First-principles data

Crystal, Symmetry, Method, Result, expt.
L10 PtHg, -, PBE0, Debye temperature 199 K, "PtHg (phase not stated): Debye temperature 206 K (from two-phase Hg63Pt37 sample, Mössbauer recoil-free fraction)"
LiSrBO3, P2_1/c, DFT-HSE06, volume 11.8 Å³/atom, volume 11.64 Å³/atom (diffraction)